crystal; symmetry; case; theory; remark; calculated direct band gap [eV]; experimental value
Cd2MgS2Se; P3m1, No. 156; -; GW (G₀W₀@PBE); -; 1.946; -
Ga3AlP4; Pmm2; -; GGA-PBEsol; -; 1.488; -
BaPbZr2O6; Pmm2; +3% biaxial strain in the (001) plane; rSCAN; -; 3.875; -
CaZnO2; P3m1; -; revPBE+D3; -; 1.968; -
Ge2As2Te5; P-3m1, No. 164; ε_biax = +2.4% in the (0001) plane, all other strains zero; HSE03; -; 0.599; -
ZrOSe; F-43m; on the lattice of ZrOS; SCAN; -; 1.881; -
InLiPI; R3m, No. 160; -; HSE06@PBE; -; 1.611; -
WSTe; P-6m2, No. 187; (0001) in-plane biaxial strain of -1.2%; LDA (VWN); doubtful: the gap is so narrow that the bands may be crossed or inverted; 0.388; -
GeSi3O8; P-4, No. 81; +3% axial strain along [100] at fixed cross-section; HSE06@PBE; -; 7.003; -
InGaN2; Cm; -0.5% uniaxial strain along [010]; GLLB-SC; -; 1.032; In0.5Ga0.5N (alloy, wurtzite, P63mc): band gap 1.75 eV (film, 295 K, optical absorption)
HfZrO4; P-4m2; -; PBE0; -; 6.753; -
cesium chloride (CsCl); Pm-3m, No. 221; (110) in-plane biaxial strain of -4.5%; HSE06@PBE; -; 6.281; unstrained CsCl (Pm-3m): band gap 8.3 eV
SnHfO4; Cmmm, No. 65; -; GW (G₀W₀@PBE); -; 4.037; -
Ga2InPAs2; P3m1, No. 156; -; HSE06 hybrid DFT; -; 0.883; -
Ga3InTeSe3; P3m1, No. 156; (0001) in-plane biaxial strain of -1.5%; r2SCAN+rVV10; -; 1.102; -
LaKSiS4; P21/m, No. 11; (001) in-plane biaxial strain of +1.2%; GGA-PBEsol; -; 2.635; -